V4Co4Zn3Cu (I4mm, tetragonal)
functional: SevenNet-0 (machine-learned potential)
G_Hill: 39.50 GPa
E_VRH: 110.1 GPa
elastic modulus C11: 264.8 GPa
elastic modulus C12: 122.6 GPa
elastic modulus C13: 139.5 GPa
elastic modulus C33: 229.3 GPa

B2S3 (P3121)
functional: r2SCAN
density: 2.147 g cm⁻³
average nearest-neighbor distance: 1.803 angstrom
a-axis length: 5.467 angstrom
length of lattice vector c: 10.56 angstrom
mean bond length between the S site and its 2 nearest neighbours: 1.821 angstrom
expt.: B2S3 (phase not stated): density = 1.93 g/cm³

Ba2IrAu (R3m, rhombohedral), biaxial ε∥ = -1.2%, (0001) plane
functional: PBEsol
remark: doubtful: the average over energy may be far from the value at the Fermi level itself, and can even change the other way
N(E) within ~0.2 eV of EF: 0.673 states/eV per atom

Lu4P3Bi (Pm-3m, cubic)
functional: HSE06
average volume per atom: 23.6 Å³/atom

Cr4Al (I4/m)
functional: PBEsol
calculated band gap: 0.00 eV

silicon diselenide (P6_3/mmc, hexagonal)
functional: PBEsol+D3(BJ)
remark: doubtful
N(E) within ~0.2 eV of EF: 0.369 states/eV per atom

Al8N2AsP3Sb2 (C2, monoclinic), with the lattice vectors of Ga8N2AsP3Sb2
functional: evGW0@PBEsol
energy at which optical absorption first reaches 10 per micrometre: 2.549 eV
R(589 nm): 30.07 %
index of refraction n for 589 nm light: 3.429
imaginary part of the refractive index at 589 nm: 0.008
index of refraction n for 193 nm light: 1.812
imaginary part of the refractive index at 193 nm: 2.523

CrAl12 (Im-3)
functional: r2SCAN
average volume per atom: 15.9 Å³/atom

C24H20Si (P-42_1c, tetragonal), biaxial ε∥ = -1%, (110) plane
functional: r²SCAN+D3(BJ)
remark: doubtful: the cell isn't fully relaxed
average volume per atom: 9.4 Å³/atom
expt.: unstrained C24H20Si (P-421c): volume = 10.29 Å³/atom (293 K, diffraction)

ordered Sn0.6Ge0.4 (Cm, monoclinic)
functional: HSE06
N(E) within ~0.2 eV of EF: 0.366 states/eV per atom

Sn2HfCl8 (C2/m, monoclinic)
functional: rev-vdW-DF2
mean first-shell distance ⟨R⟩ for the Cl site: 2.542 angstrom

L10 CoPt (P4/mmm, tetragonal), under +1.12% shear between [100] and [001]
functional: r2SCAN
N(E) within ~0.2 eV of EF: 0.755 states/eV per atom
mean Fermi velocity ⟨vF⟩: 4.514 10⁵ m/s
DOS spin polarization near EF: -60.67 %
maximum local spin moment: 2.166 μ_B
strain energy: 0.679 meV per atom
shear stress component: 1.419 GPa
expt.: CoPt (P4/mmm): ordered moment = 1.7 μB (for Co, on a powder)

corundum-type V2O3 (R-3c)
functional: r2SCAN
remark: doubtful: two programs disagree under PBEsol
R(589 nm): 12.47 %
index of refraction n for 589 nm light: 1.795
imaginary part of the refractive index at 589 nm: 0.625
imaginary part of the refractive index at 193 nm: 1.095

HfFe4Al (F-43m, cubic), uudd state
functional: r2SCAN
calculated band gap: 0.00 eV

2H-tungsten ditelluride (P6_3/mmc, hexagonal), under uniaxial strain of +1.5% in the [11-20] direction
functional: r²SCAN+rVV10
calculated minimum direct band gap: 1.003 eV

diniobium carbide (P-3m1, trigonal), biaxial ε∥ = +0.75%, (10-10) plane
functional: MACE-MPA-0 (machine-learned potential)
strain energy: 1.563 meV per atom
average of the two in-plane principal stresses (tension taken as positive): 2.351 GPa

BaNiTe2O8 (R-3, rhombohedral)
functional: PBEsol
magnetic moment: 0.17 μB per atom

CoWAs2 (P6_3/mmc, hexagonal)
functional: WC
N(E) within ~0.2 eV of EF: 0.522 states/eV per atom

ordered KGeBr2I0.5Cl0.5 (Pm, monoclinic)
functional: r2SCAN
ΔHf: -1.26 eV per atom

A-type yttrium oxide (P-3m1, trigonal), under uniaxial strain of -1% in the [11-20] direction
functional: GLLB-SC
harmonic mean of the directional hole effective masses: 1.049 m_e

La2TiZnAs2O2 (P-4m2, tetragonal), under uniaxial strain of +1.5% in the [100] direction
functional: HSE06
average volume per atom: 19.3 Å³/atom

MoTiCSi (R3m, rhombohedral)
functional: PBEsol
ΔHf: -0.49 eV per atom

Ge2PbC2 (Ima2, orthorhombic)
functional: r2SCAN
N(E) within ~0.2 eV of EF: 0.326 states/eV per atom

Fe10AlGa5 (Immm)
functional: LDA
calculated band gap: 0.00 eV

Ta2Se3 (P2_1/m, monoclinic), under uniaxial strain of +0.5% in the [100] direction
functional: r2SCAN
a-axis length: 6.644 angstrom
cell length b: 3.423 angstrom
length of lattice vector c: 9.269 angstrom
density: 9.749 g cm⁻³
average nearest-neighbor distance: 2.575 angstrom
shortest bond length from Se to its first coordination sphere: 2.515 angstrom
expt.: Ta2Se3 (P21/m): a = 6.495, b = 3.408, c = 9.206 Å (cell quoted from ICSD 42982, on the paper's own axes); unstrained Ta2Se3 (Mo2S3 type, P21/m): density = 10.04 g/cm³ (X-ray density, X-ray diffraction)

Sc3VRu4 (R-3m)
functional: PET-OMat-S (machine-learned potential)
G_Hill: 64.82 GPa
E_VRH: 171.2 GPa
elastic modulus C11: 238.3 GPa
elastic modulus C12: 110.3 GPa
elastic modulus C13: 125.4 GPa
elastic modulus C33: 231.8 GPa

C18H10Cl2Sb2O4 (P2_1/c, monoclinic)
functional: r²SCAN+D3(BJ)
remark: without LO-TO splitting
highest optical phonon frequency at Γ: 3405 cm⁻¹

CoPd5 (Cmmm)
functional: PBEsol
magnetic moment: 0.61 μB per atom

HfZrNi2Au (Cmmm, orthorhombic), biaxial ε∥ = -1%, (001) plane
functional: r2SCAN
strain energy: 2.675 meV per atom
average of the two in-plane principal stresses (tension taken as positive): -2.467 GPa

W8Re (I4/mmm, tetragonal)
functional: PBEsol
elastic modulus C33: 544.1 GPa
elastic modulus C44: 159.9 GPa
Poisson's ratio (Hill): 0.292
polycrystalline P-wave velocity: 5.265 km/s
speed of sound (shear waves, polycrystal): 2.851 km/s
Debye temperature from elastic wave velocities: 379.3 K

ordered Hf0.8Zr0.2S1.8Te0.2 (P3m1, trigonal)
functional: r²SCAN+D3(BJ)
average volume per atom: 23.0 Å³/atom

ordered InTa0.5Nb0.5O4 (P2, monoclinic)
functional: LAK
ΔHf: -2.68 eV per atom